Calculated properties

zircon-type lutetium orthovanadate, +2% uniaxial deformation along [110] by DD-RSH-CAM+SOC → calculated lowest direct band-gap energy E$_{dir}$ 6.086 eV [experiment: unstrained LuVO4 (I41/amd): band gap = 3.87 eV (luminescence excitation spectra)]
GeSiO$_4$ (Cmmm, no. 65), at 6 GPa by B1WC → calculated lowest direct band-gap energy E$_{dir}$ 5.215 eV
Cd4Zn2Se2Te3S (P1), +2% biaxial strain in the (100) plane, other dimensions held by r2SCAN → calculated lowest direct band-gap energy E$_{dir}$ 1.140 eV
LiLuAg2P2 (P-3m1) by HSE06 → calculated lowest direct band-gap energy E$_{dir}$ 1.288 eV
GeN$_3$Cl (P2$_1$/m, no. 11) by HSE06 → calculated lowest direct band-gap energy E$_{dir}$ 4.016 eV
In$_3$Ga$_4$P$_7$ (R3m, no. 160) by HISS → calculated lowest direct band-gap energy E$_{dir}$ 2.019 eV
SnPtS$_2$Se$_2$ (P3m1, no. 156) by GW (G0W0@r²SCAN) → calculated lowest direct band-gap energy E$_{dir}$ 2.038 eV
bixbyite indium oxide, biaxially strained by +2.4% in the (001) plane, cell otherwise fixed by GW (G0W0@r²SCAN) → calculated lowest direct band-gap energy E$_{dir}$ 1.571 eV [experiment: unstrained In2O3 (Ia-3): band gap = 2.6 eV]
cubic aluminum nitride (F$\bar{4}$3m, no. 216), +0.75% uniaxial deformation along [111] by QSGW → calculated lowest direct band-gap energy E$_{dir}$ 6.738 eV [experiment: AlN (F-43m): smallest direct gap = 5.93 eV (film, spectroscopic ellipsometry)]
Pb2SeTe (Pmm2), +0.8% uniaxial strain along [010] by HSE06 → calculated lowest direct band-gap energy E$_{dir}$ 0.872 eV, elastic strain energy 0.675 meV per atom, axial stress under uniaxial loading (tensile positive) 0.820 GPa [experiment: unstrained PbSe0.5Te0.5 (alloy, Fm-3m): band gap = 0.3 eV (300 K, optical gap)]
Zn$_6$S$_5$O (Pm, no. 6) by r²SCAN50+SOC → calculated lowest direct band-gap energy E$_{dir}$ 4.836 eV
Ba2AgAuO4 (C2/m), on the lattice of Sr2AgAuO4 by CAM-B3LYP → calculated lowest direct band-gap energy E$_{dir}$ 6.163 eV
Al$_4$GeO$_8$ (C2/m, no. 12) by TASK → calculated lowest direct band-gap energy E$_{dir}$ 6.141 eV
LiHfRhGe (F$\bar{4}$3m, no. 216) by PBEsol → calculated lowest direct band-gap energy E$_{dir}$ 1.984 eV
Ga$_5$PAs$_3$Sb (R3m, no. 160), +1.5% uniaxial deformation along [11$\bar{2}$0] by HISS → calculated lowest direct band-gap energy E$_{dir}$ 0.818 eV, elastic strain energy 2.227 meV per atom, axial stress under uniaxial loading (tensile positive) 1.996 GPa
Rb$_2$Ba$_2$AsSb (P4mm, no. 99) by LDA → calculated lowest direct band-gap energy E$_{dir}$ 0.510 eV